Simulation summary

| Formula | Space group | Case | Functional | Remark | Result | observed |
|---|---|---|---|---|---|---|
| copper(I) chloride | - | 2D form | rSCAN | - | computed band gap 1.96 eV | - |
| strontium hafnate | Cmcm, #63 | uniaxially strained by +0.5% along [100] | DFT (PBE) | - | lattice constant a 8.220 Å; lattice constant b 8.258 Å; lattice constant c 8.218 Å; density 7.481 g/cm³; mean distance to the nearest neighbour 2.197 Å; shortest distance from O to its first shell of neighbours 2.083 Å | unstrained SrHfO3 (orthorhombic perovskite, Pnma): density = 7.6 g/cm³ |
| Al2SeS | Pmn21 | - | hybrid DFT (HSE06) | - | computed smallest direct gap 2.490 eV | - |
| Y2SrSi2 | P4mm, #99 | uniaxially strained by -1% along [001] | DFT (PBE) | - | energy relative to the unstrained cell 0.252 meV/atom; uniaxial stress, positive in tension -0.166 GPa | - |
| normal spinel magnesium orthotitanate | - | - | DFT (PBEsol) | - | static permittivity 9.8 | static permittivity = 14.2 (ceramic, at microwave frequency) |
| Ta2HfCaO8 | P2, #3 | uniaxially strained by -2.4% along [001] | DFT (PBE) | doubtful | mean electron mass 1.62 electron masses | - |
| ordered Ge0.5Si0.5S2 | I-4, #82 | - | PET-OMat-S (machine-learned potential) | - | energy of formation -0.49 eV per atom | - |
| Sb2RuFeO6 | Pmm2 | - | AM05 | doubtful: it includes the strain energy of another functional's geometry | energy of formation -0.90 eV per atom | - |
| ordered Hf0.5Zr0.5C | P4/mmm, #123 | uniaxially strained by -1.2% along [001] | DFT (PBEsol) | - | mean transverse strain 0.214 % | - |
| ordered InSb0.5As0.5 | P-4m2, #115 | - | PET-OMat-S (machine-learned potential) | - | energy of formation -0.16 eV per atom | - |
| Mn3InC | Pm-3m | on the lattice of Ti3InC | DFT (PBE) | - | density of states within about 0.2 eV of the Fermi level 0.642 states/eV per atom; spin polarisation near the Fermi level -44.60 %; largest spin moment on one atom 3.005 μB | - |
| ZnCdMg2S4 | Pm, #6 | - | HSE06@PBE | - | computed band gap 3.14 eV | - |
| CSi2O6 | C222 | - | DFT (PBE) | - | volume 11.8 Å³ per atom | - |
| In2NAs | R3m, #160 | +1.5% isotropic strain within the (11-20) plane | PET-MAD-S 1.6 (machine-learned potential) | - | energy relative to the unstrained cell 4.622 meV/atom; mean in-plane stress, positive in tension 2.192 GPa | - |
| beta-silver telluride | - | +1.6% isotropic strain within the (010) plane | DFT (PBEsol) | - | volume 22.0 Å³ per atom | unstrained Ag2Te (P21/c): volume = 22.56 Å³/atom (297 K, diffraction) |
| SnK2Se3 | P-1, #2 | - | HSE06@PBE | - | computed smallest direct gap 2.487 eV | - |
| indium fluoride | R-3c, #167 | - | DFT (PBE) | without LO-TO splitting | top optical phonon 569 cm⁻¹ | - |
| OsK2Cl5Br | I4mm, #107 | +3% isotropic strain within the (001) plane | DFT (PBE) | - | strain normal to the (001) plane -3.355 % | - |
| NbTi2Mo3N6 | P3m1 | - | DFT (r2SCAN) | - | volume 10.0 Å³ per atom | - |
| ZrSeTe | P63mc, #186 | - | PET-OMAD-S (machine-learned potential) | doubtful: it includes the strain energy of another functional's geometry | energy of formation -1.00 eV per atom | - |
| ordered Ge0.375Si0.625 | Pmm2, #25 | +3% biaxial strain in (001), no Poisson relaxation | PBE0 | doubtful: the step to a band edge, which was taken from another method's bands, may not hold here | computed band gap 1.46 eV | - |
| zirconium disilicide | Fddd, #70 | -1.5% isotropic strain within the (001) plane | PET-OMAD-S (machine-learned potential) | - | volume 15.9 Å³ per atom | unstrained ZrSi2 (Cmcm): volume = 16.71 Å³/atom (diffraction) |
| lanthanum tantalate | P-4m2, #115 | - | DFT (LDA) | - | energy of formation -3.34 eV per atom | - |
| vacancy-ordered double perovskite WRb2Cl6 | - | - | LAK | doubtful: it includes the strain energy of another functional's geometry | energy of formation -1.64 eV per atom | formation enthalpy = -1429 kJ/mol (single crystal, 298 K) |
| ZnCs2S2 | Ibam, #72 | - | DFT (LDA) | - | energy of formation -1.20 eV per atom | - |
| LiIn2Ge | F-43m, #216 | - | MS2 | - | volume 21.2 Å³ per atom | - |
| ordered Hf0.25Zr0.75Se2 | P-4m2, #115 | 2 GPa | DFT (LDA) | - | change in volume -2.062 % | - |
| bcc strontium | - | -0.8% isotropic strain within the (001) plane | DFT (PBE) | - | density of states within about 0.2 eV of the Fermi level 1.137 states/eV per atom | - |
| ZnSnS2 | R3m, #160 | - | optB86b-vdW | - | computed smallest direct gap 1.187 eV | - |
| Nb5C6 | P63/mcm, #193 | - | MACE-MPA-0 (machine-learned potential) | without LO-TO splitting | top optical phonon 616 cm⁻¹ | - |
| In2GaAlN4 | Cm | +0.75% uniaxial strain along [100] | HSE06@PBE | - | computed band gap 1.73 eV | - |
| ordered In0.5Al0.5N | R-3m, #166 | - | PET-OMat-S (machine-learned potential) | without LO-TO splitting | top optical phonon 584 cm⁻¹ | - |